- ordered W0.5Mo0.5Se2, 2D form: MACE-MPA-0 (machine-learned potential) (remark: without LO-TO splitting) ω_max(Γ) 316 1/cm
- CuPt-type In0.5Ga0.5As, -1.5% biaxial strain in the (0001) plane: DFT (PBEsol) (remark: without LO-TO splitting) ω_max(Γ) 254 1/cm
- ScAlO3 (P3m1), at 10 GPa: DFT (PBEsol) (remark: without LO-TO splitting) ω_max(Γ) 765 1/cm
- beta-AgI (P63mc): DFT (PBEsol) (remark: without LO-TO splitting) ω_max(Γ) 124 1/cm; vs experimental value: AgI (P63mc): highest zone-centre phonon = 112 cm⁻¹ (nanostructure, Raman scattering)
- WSe2, 2D form: GFN1-xTB (tight binding) (remark: without LO-TO splitting) ω_max(Γ) 268 1/cm
- hcp Ir, at 5 GPa: r2SCAN meta-GGA (remark: without LO-TO splitting) ω_max(Γ) 207 1/cm
- ordered AlSe0.5S0.5 (P-6m2), +1.6% biaxial strain in the (0001) plane, other dimensions held: PET-OMat-S+D3(BJ) (machine-learned potential) (remark: without LO-TO splitting) ω_max(Γ) 463 1/cm
- Sb2Se2Te (R-3m), +3% biaxial strain in the (0001) plane, other dimensions held: PBE+D3(BJ) (remark: without LO-TO splitting) ω_max(Γ) 178 1/cm